Calculated properties

We ran r2SCAN meta-GGA on monoclinic SrZn2Si2 (strontium zinc silicide) (P21/m) and found that its volume-normalised absorption cross-section of a small spherical particle in water over 400–700 nm is 8.9 μm²/μm³ and its volume-normalised absorption cross-section of a small spherical particle in water over 700–1350 nm is 4.9 μm²/μm³.
We ran r2SCAN meta-GGA on monoclinic LiVTe3O12 (P2) and found that its n-type DOS effective mass is 1.7 m_e, its electron effective density of states (Nc) at room temperature is 5.5e+19 cm^-3, its gap to the next-higher conduction band is 0.22 eV, its hole effective mass m_h* is 2.5 m_e, its hole density-of-states effective mass is 2.3 m_e and its effective valence band density of states (300 K) is 8.8e+19 cm^-3.
We ran r2SCAN meta-GGA on tetragonal Y-Sc-Zn compound Y6Sc2Zn (P42/mnm) and found that its V_zz at the Sc nucleus is 1.33 ×10²¹ V/m², its EFG asymmetry (Sc) is 0.18, its absolute value of the nuclear quadrupole coupling constant of scandium is 7.08 MHz, its highest ν_NQR(Sc) is 1.51 MHz, its V_zz at the Zn nucleus is 0.10 ×10²¹ V/m² and its EFG asymmetry (Zn) is 0.56.
We ran r2SCAN meta-GGA on the 119Sn Mössbauer spectrum of Mg3IrSn3 (P63/mmc) and found that its chemical isomer shift of tin relative to SnO2 or CaSnO3 is 2.28 mm/s, its tin quadrupole splitting Δ is 0.92 mm/s, its V_zz at the Sn nucleus is -10.2 ×10²¹ V/m² and its EFG asymmetry (Sn) is 0.78.
When cubic Y-Sc-Pd-Pt compound YScPdPt (F-43m) is calculated with r2SCAN meta-GGA, the CIE L* is 76, the a* is -1, the color parameter b* is 20 and the C* (CIELAB color) is 20.
We ran r2SCAN meta-GGA on orthorhombic Ca-Ag-Zn compound Ca6Ag5Zn (Cmmm) and found that its calcium 3d density of states at the Fermi energy per eV per calcium atom is 0.82, its silver 4d density of states at the Fermi energy per eV per silver atom is 0.034 and its zinc 3d density of states at the Fermi energy per eV per zinc atom is 0.006.
When bcc Nd (Im-3m) is calculated with r2SCAN meta-GGA, the d_NN(Nd–Nd) is 3.60 Å.
We ran r2SCAN+rVV10 on CsKGeS3 (C2/m) and found that its nearest-neighbour bond length d(Ge–S) is 2.15 Å, its nearest-neighbour bond length d(K–S) is 3.15 Å and its nearest-neighbour bond length d(Cs–S) is 3.46 Å.
When cubic MgSO4 (F-43m) is calculated with r2SCAN meta-GGA, the cell volume per atom is 19.8 Å^3/atom. In the lab, MgSO4 (Pnma) shows a volume of 11.35 Å³/atom (diffraction).
When Rb4Br3F (P2/c) is calculated with r2SCAN+rVV10, the n-type DOS effective mass is 0.40 m_e, the electron effective density of states (Nc) at room temperature is 6.4e+18 cm^-3, the gap to the next-higher conduction band is 1.19 eV, the hole effective mass m_h* is 5.2 m_e, the hole density-of-states effective mass is 4.6 m_e and the effective valence band density of states (300 K) is 2.5e+20 cm^-3.
When RbErP2O7 (P21/c) is calculated with r2SCAN meta-GGA, the n-type DOS effective mass is 0.52 m_e, the electron effective density of states (Nc) at room temperature is 9.5e+18 cm^-3, the gap to the next-higher conduction band is 1.12 eV, the hole effective mass m_h* is 9.8 m_e, the hole density-of-states effective mass is 7.7 m_e and the effective valence band density of states (300 K) is 5.4e+20 cm^-3.
When tetragonal Cr-Pd-Ga compound CrPd9Ga2 (P4/mmm) is calculated with r2SCAN meta-GGA, the d(log moment)/d(log volume) is 0.80 and the bulk modulus is 173 GPa.